r2SCAN+SOC run on CoTa2 in I4/mcm, No. 140, -1% (001) biaxial strain finished: density of states within about 0.2 eV of the Fermi level = 0.821 states/eV per atom, energy relative to the unstrained cell = 4.502 meV/atom, mean in-plane stress, positive in tension = -4.722 GPa
SCAN run on Au2BaGa in R-3m, No. 166, cell parameters taken from BaCu2Ga finished: density of states within about 0.2 eV of the Fermi level = 0.405 states/eV per atom, mean Fermi velocity = 7.863 10⁵ m/s
HSE06 run on AgMoTaW in Pmmm, No. 47 finished: density of states within about 0.2 eV of the Fermi level = 0.545 states/eV per atom, mean Fermi velocity = 4.168 10⁵ m/s, shear modulus (Hill average) = 59.75 GPa, Young's modulus (Hill average) = 165.0 GPa, Poisson's ratio (Hill average) = 0.381, longitudinal speed of sound in a polycrystal = 4.656 km/s
PBEsol run on L21 MnRu2Sn (remark: not the ground state) finished: density of states within about 0.2 eV of the Fermi level = 0.748 states/eV per atom, mean Fermi velocity = 2.753 10⁵ m/s, spin polarisation near the Fermi level = 90.36 %, largest spin moment on one atom = 3.119 μB [lab value: ordered moment 3.4 μB (for Mn, 15 K, neutron powder diffraction)]
optB86b-vdW run on Al4BSb5 in R3m, No. 160 finished: density of states within about 0.2 eV of the Fermi level = 0.035 states/eV per atom
r2SCAN run on AuCa2Ni2 in Immm, No. 71 finished: density of states within about 0.2 eV of the Fermi level = 0.473 states/eV per atom, Drude plasma energy (mean over directions) = 3.854 eV, resistivity times mean free path, ρλ (mean over directions) = 17.39 10⁻¹⁶ Ω m²
PBEsol run on InGa3AsSb3 in Cm, at 3 GPa finished: density of states within about 0.2 eV of the Fermi level = 0.372 states/eV per atom
LDA run on N4V3Zr in I4/mmm, No. 139 finished: density of states within about 0.2 eV of the Fermi level = 0.869 states/eV per atom
r2SCAN+SOC run on C3Hf2Mo2 in I4/mmm, No. 139 finished: density of states within about 0.2 eV of the Fermi level = 0.446 states/eV per atom
rev-vdW-DF2 run on Ag2PdY3 in P4/mmm, No. 123, pressurized to 1.5 GPa finished: density of states within about 0.2 eV of the Fermi level = 0.726 states/eV per atom
r2SCAN run on AuGe in P63/mmc finished: density of states within about 0.2 eV of the Fermi level = 0.317 states/eV per atom, mean Fermi velocity = 11.12 10⁵ m/s, Drude plasma energy (mean over directions) = 7.571 eV, Drude plasma energy (in the basal plane) = 7.693 eV, Drude plasma energy (along c) = 7.320 eV, resistivity times mean free path, ρλ (mean over directions) = 10.00 10⁻¹⁶ Ω m²
LDA (VWN) run on CN4Ta4V in P3m1, No. 156 finished: density of states within about 0.2 eV of the Fermi level = 0.366 states/eV per atom
PBEsol run on Sc4SbTe4 in C2/m, -3% uniaxial strain along [001], other dimensions held finished: density of states within about 0.2 eV of the Fermi level = 0.310 states/eV per atom, energy relative to the unstrained cell = 6.340 meV/atom, uniaxial stress, positive in tension = -2.647 GPa
HSE06 run on Mo4N2PSn in P-6m2, No. 187 finished: density of states within about 0.2 eV of the Fermi level = 0.279 states/eV per atom, shear modulus (Hill average) = 80.85 GPa, Young's modulus (Hill average) = 215.2 GPa, elastic constant C11 = 366.4 GPa, elastic constant C12 = 230.5 GPa, elastic constant C13 = 104.4 GPa
r2SCAN run on Mg2Pd3Zn in P4/mmm, No. 123 finished: density of states within about 0.2 eV of the Fermi level = 0.292 states/eV per atom, Drude plasma energy (mean over directions) = 6.744 eV, Drude plasma energy (in the basal plane) = 6.189 eV, Drude plasma energy (along c) = 7.735 eV, resistivity times mean free path, ρλ (mean over directions) = 12.10 10⁻¹⁶ Ω m², resistivity times mean free path, ρλ (in the basal plane) = 13.68 10⁻¹⁶ Ω m²
rev-vdW-DF2 run on LaPb2PdSi in I4mm, No. 107 finished: density of states within about 0.2 eV of the Fermi level = 0.341 states/eV per atom